Calculations on the point defect V$_\text{Ga}^{×}$ in MnPd$_{2}$Ga (#123) (32-atom supercell) with PBEsol+DMFT yield a largest paramagnetic-state d-shell local moment at long times of 4.005 μ_B and a largest instantaneous d-shell magnetic moment of 4.085 μ_B.
Calculations on Li$_{2}$InGaS$_{4}$ (#82) with HSE06 yield a formation enthalpy of -1.10 eV/atom.
With r2SCAN+SOC, we obtain for the (100) surface plane of Ta$_{2}$MoSi$_{2}$ (#127) (9.8 Å thick film) a density of electronic states g(E) within roughly 0.2 eV on either side of the Fermi level of 0.435 states/eV per atom.
With HSEsol, we obtain for Fe substituting for Ge in Hf2Ge (I4/mcm) (1 in 8) a density of electronic states g(E) within roughly 0.4 eV on either side of the Fermi level of 0.567 states/eV per atom.
Calculations on the (100) surface plane of Sc$_{5}$HfN$_{4}$ (#12) (13.4 Å thick film) with GGA-PBEsol yield a density of electronic states g(E) within roughly 0.2 eV on either side of the Fermi level of 0.473 states/eV per atom.
Calculations on the point defect V$_\text{Rh}^{×}$ in BaRh$_{2}$Zn$_{2}$ (#139) (25-atom supercell) with optPBE-vdW yield a density of electronic states g(E) within roughly 0.4 eV on either side of the Fermi level of 0.466 states/eV per atom.
Calculations on the (100) surface plane of Hf$_{3}$NiGe$_{2}$ (#62) (10.6 Å thick film) with r²SCAN yield a ⟨d$_{NN}$⟩ of 2.513 Å, a separation of the film's two opposite outermost atomic planes of 10.47 Å and a shortest nearest-neighbor distance of 2.364 Å.
With HSE06, we obtain for the (100) surface plane of FrNaH$_{2}$ (#129) (9.0 Å thick film) a specific surface energy of 0.20 J/m2.
Calculations on the point defect Na$_\text{Mg}$ in cubic MgO$_{2}$ (1 of 16 replaced) with r2SCAN+D3(BJ)-ATM yield a net μ$_{spin}$ per cell of 1 μ_B and a largest local spin magnetic moment μ$_{spin}$ of 0.061 μ_B.
Calculations on ordered Ta$_{0.5}$Nb$_{1.5}$Ga (#38) with GGA-PBEsol yield a calculated energy gap of 0.00 eV.
With r²SCAN, we obtain for In substituting for Ge (site 2 of 3) in IrGe4 (P3121) (1 in 24) a density of electronic states g(E) within roughly 0.4 eV on either side of the Fermi level of 0.235 states/eV per atom.
Calculations on Sc substituting for La in La2RuPt3P4 (P-4m2) (1 in 8) with BLYP (remark: doubtful: it includes the strain energy of another functional's geometry) yield an energy of substitution of 1.42 eV.
Calculations on a sheet of gray As (R-3m) (2 layers) with rVV10 (remark: doubtful) yield a cleavage energy E$_{cl}$ of 0.58 J/m2.
With r²SCAN, we obtain for the point defect Se$_\text{P}$ (site 4 of 5) in In$_{4}$Al$_{2}$P$_{5}$Sb (#1) (1 of 10 replaced) a unit cell dimension a of 4.184 Å, a lattice parameter b of 7.239 Å, a c of 10.99 Å, a doped-site bond distance d$_{avg}$, averaged over the 4 nearest neighbours of 2.684 Å and a volume change per atom of 2.003 %.
With r²SCAN, we obtain for the point defect Vac$_\text{V}^{×}$ in NbVW$_{2}$ (#216) (32-atom supercell) a density of electronic states g(E) within roughly 0.4 eV on either side of the Fermi level of 0.794 states/eV per atom.
With r²SCAN, we obtain for Br substituting for Te in Ag2GeSeTe2 (Cm) (1 in 12) a unit cell dimension a of 7.495 Å, a lattice parameter b of 13.02 Å, a c of 7.185 Å, a doped-site bond distance d$_{avg}$, averaged over the 4 nearest neighbours of 2.846 Å and a volume change per atom of -0.718 %.
With GGA-PBEsol, we obtain for Rb$_{2}$KAt$_{3}$ (#164) a m$_{h}$* (harmonic average over directions) of 0.836 m₀, a G$_{VRH}$ of 4.81 GPa, an E$_{VRH}$ of 12.50 GPa, a C$_{11}$ of 16.54 GPa and a C$_{12}$ of 5.70 GPa.
Calculations on the point defect V$_\text{Si}^{×}$ (site 3 of 6) in Sn$_{2}$Si$_{6}$C$_{5}$Ge$_{3}$ (#6) (32-atom supercell) with GGA-PBEsol yield a density of electronic states g(E) within roughly 0.4 eV on either side of the Fermi level of 0.185 states/eV per atom.
With HSE06, we obtain for the (100) surface plane of Co$_{2}$NiAg (#139) (7.1 Å thick film) a density of electronic states g(E) within roughly 0.2 eV on either side of the Fermi level of 0.168 states/eV per atom, a spin polarisation near the Fermi level of 41.47 % and a largest local spin magnetic moment μ$_{spin}$ of 2.239 μ_B.
With r2SCAN+D3(BJ)-ATM, we obtain for the point defect S$_\text{O}$ (site 3 of 4) in K$_{6}$CuSi$_{2}$O$_{8}$ (#2) (S doping level: 6.25%) a net μ$_{spin}$ per cell of 2 μ_B and a largest local spin magnetic moment μ$_{spin}$ of 0.606 μ_B.
With GGA-PBEsol, we obtain for the point defect V$_\text{In}^{×}$ (site 7 of 7) in In$_{7}$PAs$_{4}$Sb$_{2}$ (#160) (42-atom supercell) (remark: doubtful: it relaxed to a cell whose proportions differ from the given one's by over 8%) a net μ$_{spin}$ per cell of 0.755 μ_B and a largest local spin magnetic moment μ$_{spin}$ of 0.168 μ_B.
With r²SCAN, we obtain for the point defect V$_\text{Te}^{×}$ in Rb$_{5}$NaO$_{2}$Te (#123) (36-atom supercell) (remark: doubtful) a net μ$_{spin}$ per cell of 0.000 μ_B.
With GGA-PBEsol, we obtain for Pt$_{6}$NiZn$_{2}$ (#69) a density of electronic states g(E) within roughly 0.2 eV on either side of the Fermi level of 0.807 states/eV per atom, a G$_{VRH}$ of 82.87 GPa, an E$_{VRH}$ of 223.2 GPa, a Poisson's ratio from the Hill-averaged bulk and shear moduli of 0.347, a longitudinal acoustic velocity (polycrystalline average) of 4.444 km/s and a polycrystalline transverse sound velocity of 2.153 km/s.
Calculations on the point defect V$_\text{Zr}^{×}$ (site 1 of 2) in Zr$_{4}$InC$_{2}$S (#187) (32-atom simulation cell, with respect to the elemental phases) with GGA-PBEsol yield an E$_{f}$ of 5.18 eV.
Calculations on the (11$\bar{2}$0) surface plane of BiSF (#186) (4.0 Å thick film) with HSE06 yield a calculated energy gap of 3.33 eV.
With HSE06, we obtain for a slab cut parallel to the (001) plane of Ru$_{2}$Co$_{3}$ (thickness ≈ 13 Å, indexed as {110} in the underlying cubic cell, Pd substituted for the outermost Ru) a magnetization M of 1.30 μB per atom.
With GGA-PBEsol, we obtain for the (110) surface plane of La$_{4}$As$_{2}$TeS (#74) (12.2 Å thick film) a specific surface energy of 0.58 J/m2.
Calculations on the point defect Zn$_\text{In}$ (6-fold site) in brownmillerite Ba$_{2}$In$_{2}$O$_{5}$ (1 of 8 replaced) with optPBE-vdW (remark: doubtful: it includes the strain energy of another functional's geometry) yield an energy of substitution of 1.82 eV.
Calculations on the point defect Cd$_\text{Ga}$ (site 2 of 3) in In$_{5}$Ga$_{3}$Se$_{7}$S (#1) (1 of 6 replaced) with PBEsol0 (remark: doubtful) yield a net μ$_{spin}$ per cell of 0.500 μ_B and a largest local spin magnetic moment μ$_{spin}$ of 0.056 μ_B.
With GGA-PBEsol, we obtain for CdSe (#136) a V/N of 29.7 A^3/atom. In the lab, CdSe (P63mc) shows a volume of 28.05 Å³/atom (diffraction).
Calculations on B$_{2}$NP (#31) with r2SCAN+D3(BJ) yield a calculated largest spacing between adjacent energy levels near the Fermi level of 0.539 eV and a calculated E$_{gap}$ (HOMO-LUMO) of 0.539 eV.
With GGA-PBEsol, we obtain for the (101) surface of TaPd (P4/mmm) (11.5 Å film) a specific surface energy of 2.40 J/m2.